Calculated properties

With r2SCAN+rVV10, we obtain for H_i in Sc4Bi3Sb (Pm-3m) a binding energy of one added H atom of -0.97 eV, a volume that one added H atom takes up of 1.0 Å³ and a change of the cell's net moment with one H atom added of 0.00 μB.

Calculations on the (001) facet of KCr20S32 (C2/m) with r2SCAN yield an adsorption energy of H2O by r2SCAN of -0.64 eV.

With r2SCAN, we obtain for the (05-54) facet of Ca4NiO6 (R-3c) (NSP calculation) a surface energy of 1.43 J/m².

Calculations on the (11-23) facet of TiTa2W3Re4 (R-3m) with r2SCAN yield a work function of 4.42 eV.

Calculations on TiV5W3Ag (Cmme) with r2SCAN yield a density of 10.82 g/cm³, an energy above competing phases of 52 meV/atom, a cohesive energy of 5.49 eV/atom and a states at Fermi level of 0.98 per eV per atom.

With r2SCAN, we obtain for Ba3Cu3AuSi2 (P-62m) a volume of 25.8 Å³ per atom.

With HSE06, we obtain for NaScSiO4 (Pnma) a volume of 11.7 Å³ per atom.

With r2SCAN, we obtain for Ti48Si15Bi (P-6m2) a computed band gap of 0.00 eV.

Calculations on SbSe2 (C2/m) with r2SCAN+rVV10 yield a formation energy of -0.22 eV per atom.

Calculations on CaNiVO5 (P-1) with r2SCAN+U yield a volume of 11.8 Å³ per atom.

Calculations on Ba2ScReO6 (Fm-3m) with r2SCAN yield a magnetic moment of 0.00 μB per atom.

With r2SCAN, we obtain for Co3Be2Al (P-3m1) a spin polarisation of the current, negative for the minority spin of 0.00 %, a lowest plasma frequency of any direction of 5.16 eV, a highest plasma frequency of any direction of 5.70 eV, a resistivity times mean free path of 8.0 10⁻¹⁶ Ω m², a resistivity times mean free path, along the best axis of 7.5 10⁻¹⁶ Ω m² and a resistivity times mean free path, along the worst axis of 9.3 10⁻¹⁶ Ω m².

With r2SCAN, we obtain for YCuSb (P-6m2) a bulk modulus of 81 GPa.

With r2SCAN+rVV10, we obtain for TaNi2Se3 (P21/m) (remark: the magnetic order is undecided) a magnetic moment of 0.00 μB per atom.

With r2SCAN+rVV10, we obtain for the (20-21) facet of YAl3Te6 (P-31c) a surface energy of 0.38 J/m².

With r2SCAN, we obtain for SrSiN2 (P21/c) a computed band gap of 3.40 eV. In experiments on it, the optical gap is 4.2 eV (roughly, at an unstated temperature).

Calculations on LiCa3RuO6 (R-3c) with r2SCAN yield a formation energy of -2.52 eV per atom.

Calculations on MnO (P42/mnm) with r2SCAN yield a computed band gap of 0.60 eV. Experimentally, MnO (Fm-3m) has a band gap of 3.6 eV (298 K).

Calculations on TiAuHg2 (P4/nmm) with r2SCAN yield a volume of 20.3 Å³ per atom.

With r2SCAN, we obtain for Ni3Mn2Mo3N8 (Cm) a largest atomic moment of 3.54 μB, a magnetisation of 0.00 T, a size of the spin polarisation at Fermi level of 0.00 % and a lead of parallel spins over the best other order of -110 meV per magnetic atom.

Calculations on ScZrPt2 (Fm-3m) with r2SCAN yield a magnetic moment of 0.00 μB per atom.

Calculations on Ca2NiSi3 (Pmmn) with r2SCAN yield a density of 3.26 g/cm³, an energy above competing phases of 16 meV/atom, a cohesive energy of 4.40 eV/atom and a states at Fermi level of 0.34 per eV per atom.

Calculations on the (20-1) facet of Nd2TbTaN4 (C2/c) with r2SCAN (remark: on (20−1), with the saddle 0.29 eV below the gas) yield a barrier to splitting gaseous NH3 in r2SCAN of 0.00 eV.

Calculations on the (10-13) facet of Ca5V4O15 (P321) with r2SCAN yield an ionization energy of 7.24 eV.

Calculations on Ta8C7 (P-3m1) with r2SCAN yield a density of 14.54 g/cm³, an energy above competing phases of 12 meV/atom, a cohesive energy of 8.49 eV/atom and a states at Fermi level of 0.27 per eV per atom.

With HSE06, we obtain for SrPdF4 (I4/mcm) a computed least direct gap of 3.61 eV.

With r2SCAN+rVV10, we obtain for Zn4Re2Te5O26 (P-3) a bulk modulus of 68 GPa.

Calculations on K3Mn2HfO6 (C2) with r2SCAN+U (remark: the magnetic order is undecided) yield a largest atomic moment of 4.25 μB, a magnetisation of 0.64 T and a lead of parallel spins over the best other order of 0.0 meV per magnetic atom.

With r2SCAN, we obtain for La3CdAlS7 (P63) a magnetic moment of 0.00 μB per atom.

Calculations on the (110) facet of Na2Pd9Hg (P4/mmm) with r2SCAN yield a surface energy of 1.14 J/m².

With r2SCAN, we obtain for the (113) facet of Ta4Ni2Rh3Ir7 (P-4m2) (NSP calculation) a surface energy of 2.88 J/m².

Calculations on Cu2ThO4 (I41/a) with r2SCAN+U yield a magnetic moment of 0.00 μB per atom.